Calculated properties

MS-PBEl predicts that TaWCo₆ in Pmm2 (remark: doubtful: it includes the strain energy of another functional's geometry) has a formation energy of -0.11 eV atom⁻¹.
r2SCAN meta-GGA predicts that Sc₂ZrNiCu₂Al₃ in Amm2 (under biaxial strain of +1.5% in the (100) plane) (remark: doubtful) has a strain energy per atom of 0.947 meV/atom.
MACE-MPA-0 (machine-learned potential) gives Ru₂NiAl₃ in P4/mmm (+1.6% [001] uniaxial strain, lateral dimensions fixed) a strain energy per atom of 3.288 meV/atom and a stress along the uniaxial loading direction (positive for tension) of 4.848 GPa.
WC predicts that Fe5Pd in P-3m1 has a density of states N(E) averaged over approximately EF ± 0.2 eV of 0.961 states/eV per atom, a spin polarization near the Fermi level of -57.22 % and a largest on-site spin moment of 2.774 Bohr magnetons.
r2SCAN+rVV10 gives In₂HfCl₆ in P3̄m1 a theoretical Eg^dir of 3.571 eV.
DFT (PBEsol) predicts that Nb₂PdS₄ in C2/m has a formation energy of -0.99 eV atom⁻¹.
rigid-ion Morse (force field) gives CaSnO₃ in R3̄ (under biaxial strain of -4.5% in the (0001) plane) a cell volume per atom of 12.7 Å³ per atom. Measurements on unstrained CaSnO3 (R-3) find a volume of 13.29 Å³/atom (diffraction).
HSE06 hybrid DFT gives Mg₂TaN₃ in C2/c (uniaxially strained by -1.5% along [010]) a theoretical Eg^dir of 3.439 eV, a directional harmonic mean hole mass ⟨1/mh*⟩⁻¹ of 0.587 m_0, a strain energy per atom of 1.019 meV/atom and a stress along the uniaxial loading direction (positive for tension) of -1.664 GPa.
HSE06 hybrid DFT predicts that Rh₃Ni₃Ag₂Al₈ in P4/mmm has a bulk modulus K of 159 GPa.
DFT (PBEsol) gives Ag4MnNiGe2S8 in Amm2 a theoretical E_gap of 0.00 eV.
WC predicts that Ru₃Ge in Fm3̄m has a cell volume per atom of 13.8 Å³ per atom.
DFT (PBEsol) gives CsGeSbCl₆ in P312 a cell volume per atom of 34.8 Å³ per atom.